Computed values

KAg2Br4 [C2/c] by r2SCAN+rVV10 → mean atoms-in-molecules (AIM) basin volume for K 20.9 Å^3, mean atoms-in-molecules (AIM) basin volume for Ag 20.6 Å^3, mean atoms-in-molecules (AIM) basin volume for Br 35.2 Å^3
TaNb2VTe8 [R3m] by r2SCAN+rVV10 → size of the V NMR quadrupolar coupling CQ 7.37 MHz, maximum vanadium nuclear quadrupole resonance (NQR) frequency 1.58 MHz
Nb4AlGeC2 [P-6m2] by DFT (r2SCAN) → mean atoms-in-molecules (AIM) basin volume for Nb 13.9 Å^3, mean atoms-in-molecules (AIM) basin volume for Al 18.5 Å^3, mean atoms-in-molecules (AIM) basin volume for Ge 19.2 Å^3, mean atoms-in-molecules (AIM) basin volume for C 11.3 Å^3
CaPtH3 [C2/c] by DFT (r2SCAN) → electron density-of-states effective mass 0.47 m0, 300 K effective density of conduction-band states NC 8.1e+18 per cm³, energy difference between the first and second conduction bands 0.24 eV, mh* 0.90 m0, hole DOS effective mass 1.5 m0, effective DOS Nv (T = 300 K) 4.5e+19 per cm³
boron triiodide [P6_3/m] by r2SCAN+rVV10 → size of the I NMR quadrupolar coupling CQ 1155 MHz, maximum iodine nuclear quadrupole resonance (NQR) frequency 333 MHz
MnFeRhSi [F-43m] by DFT (r2SCAN) → unscreened Drude ħω_p 2.26 eV, lowest plasmon energy ħω_pl 19.88 eV, solar energy absorption of an opaque layer 46 %, daylight transmittance of a 10 nm film 21 %, average imaginary part of the interband relative permittivity (800–2500 nm) 37
holmium titanate [Fd-3m] by DFT (r2SCAN) → shear modulus 114 GPa, Young's modulus 289 GPa, Poisson ratio 0.27, crystal density 7.03 g/cm³, bulk modulus under hydrostatic loading 210 GPa, universal anisotropy 0.02 [expt.: density = 6940 kg/m³, bulk modulus = 213 GPa (high-pressure X-ray diffraction)]
In14SnBi [P4/mmm] by DFT (r2SCAN) → volume per atom 26.9 Å³/atom
MgPd2Au3 [P-1] by DFT (r2SCAN) → theoretical band gap including spin-orbit coupling 0.00 eV
C20H12F6O4 [P-1] by r2SCAN+rVV10 → electron density-of-states effective mass 6.6 m0, 300 K effective density of conduction-band states NC 4.3e+20 per cm³, energy difference between the first and second conduction bands 2.14 eV, mh* 13 m0, hole DOS effective mass 15 m0, effective DOS Nv (T = 300 K) 1.5e+21 per cm³
Y11Nb3O24 [P1] by DFT (r2SCAN) → average electron effective mass 14.00 m0
CoPtCl6 [C2/c] by r2SCAN+U+rVV10 shifted to the HSE06 gap → static refractive index n(0) 2.14, ε_inf 4.57, real refractive index (589 nm) 2.25, zero-frequency electronic birefringence Δn(0) 0.057, optical birefringence at 589 nm 0.068, constringence 12
TaMoCo4 [F-43m] by DFT (r2SCAN) → net magnetic moment μ 1.27 Bohr magnetons per atom
Zr3IrS [Cmcm] by DFT (r2SCAN) → mean atoms-in-molecules (AIM) basin volume for Zr 15.9 Å^3, mean atoms-in-molecules (AIM) basin volume for Ir 29.9 Å^3, mean atoms-in-molecules (AIM) basin volume for S 21.3 Å^3
Ba2Nb15O32 [R-3] by DFT (r2SCAN) → theoretical bandgap 0.00 eV
Rh3PdSb2 [Pmc2_1] by DFT (r2SCAN) → interband imaginary permittivity ε″ at 3 eV 13, interband imaginary permittivity ε″ at 5 eV 8.1
Ti2V2Mo3 [R-3m] by DFT (r2SCAN) → spectral reflectance R(λ) at 450 nm 55 %, spectral reflectance R(λ) at 550 nm 56 %, spectral reflectance R(λ) at 633 nm 57 %, spectral reflectance R(λ) at 650 nm 58 %
Rb2Au2Pb [C2/c] by DFT (r2SCAN) → mean atoms-in-molecules (AIM) basin volume for Rb 29.5 Å^3, mean atoms-in-molecules (AIM) basin volume for Au 35.0 Å^3, mean atoms-in-molecules (AIM) basin volume for Pb 37.6 Å^3
KTl2In3Cl6 [C2/m] by r2SCAN+rVV10 → average QTAIM charge of K 0.85 e, average QTAIM charge of Tl 0.72 e, average QTAIM charge of In 0.78 e, average QTAIM charge of Cl -0.77 e
Hf3Ti4As4 [Immm] by DFT (r2SCAN) → spectral reflectance R(λ) at 450 nm 48 %, spectral reflectance R(λ) at 550 nm 52 %, spectral reflectance R(λ) at 633 nm 51 %, spectral reflectance R(λ) at 650 nm 52 %
ordered Sr1.5Ca0.5Sb [Immm], 121Sb Mössbauer effect by r2SCAN+rVV10 → isomeric shift of Sb referred to InSb 1.50 mm/s, Sb quadrupole coupling constant -1.55 mm/s, EFG tensor eigenvalue Vzz for Sb 3.53 ×10²¹ V/m², EFG asymmetry (Sb) 0.53
SrAgAlF6 [P-31c] by DFT (r2SCAN) → EFG tensor eigenvalue Vzz for Ag 6.84 ×10²¹ V/m², EFG asymmetry (Ag) 0.00, EFG tensor eigenvalue Vzz for Sr 7.92 ×10²¹ V/m², EFG asymmetry (Sr) 0.00, size of the Sr NMR quadrupolar coupling CQ 58.4 MHz, maximum strontium nuclear quadrupole resonance (NQR) frequency 9.74 MHz
MgRhCuAu [Pmmm] by DFT (r2SCAN) → plasma energy 5.43 eV, square root of the mean-square Fermi velocity 5.36 ×10⁵ m/s, product of electrical resistivity ρ and carrier mean free path λ 10.1 ×10⁻¹⁶ Ω m², minimum plasma energy ħω_p 4.99 eV, largest principal plasma frequency 5.90 eV, product of bulk resistivity and mean free path (ρ0λ) along the optimal axis 9.84 ×10⁻¹⁶ Ω m²
CsLaCdPo3 [Cmcm] by r2SCAN+rVV10 → Cd–Po nearest-neighbor distance 2.90 Å, La–Po nearest-neighbor distance 3.30 Å, Cs–Po nearest-neighbor distance 3.87 Å
Mg4NiIrIn2 [P-6m2] by DFT (r2SCAN) → theoretical bandgap 0.00 eV
Y2IrGa6 [C2/m] by DFT (r2SCAN) → average QTAIM charge of Y 1.62 e, average QTAIM charge of Ir -1.45 e, average QTAIM charge of Ga -0.30 e
Ta5Au [Cmmm] by DFT (r2SCAN) → electronic density of states at the Fermi level N(EF) 0.89 per eV per atom
Ba4AcIr3O12 [C2/m] by DFT (r2SCAN) → largest sphere-integrated spin magnetic moment 0.47 Bohr magnetons
Hf3Fe4Ge2Si2 [Immm] by DFT (r2SCAN) → EFG tensor eigenvalue Vzz for Si -2.57 ×10²¹ V/m², EFG asymmetry (Si) 0.13
Ca4PbS5 [C2/m] by r2SCAN shifted to the HSE06 gap → n (E ∥ b, λ = 589 nm) 2.43, refractive index at 589 nm in a direction 56° from the a axis 2.43, refractive index (589 nm, 27° from c) 2.45
Pt2ZrGa [P63/mmc] by DFT (r2SCAN) → size of the Ga NMR quadrupolar coupling CQ 45.1 MHz, maximum gallium nuclear quadrupole resonance (NQR) frequency 22.6 MHz
TaCr2Si6 [C222] by DFT (r2SCAN) → bulk modulus B 189 GPa